First-principles data

* ordered Hf<sub>0.25</sub>Zr<sub>0.75</sub>O<sub>2</sub> [P-4m2], Nb-for-Zr substitution (NbZr) (site 1 of 2), 1 of 12 replaced: PW91 computed max. energy gap near E<sub>F</sub> 3.271 eV, computed HOMO-LUMO gap 0.000 eV
* intermetallic NiFe [R-3m]: GGA-PBE net magnetization 1.63 Bohr magnetons per atom; vs experiment: NiFe (alloy, Fm-3m): saturation moment per atom 1.64 μB (magnetic induction)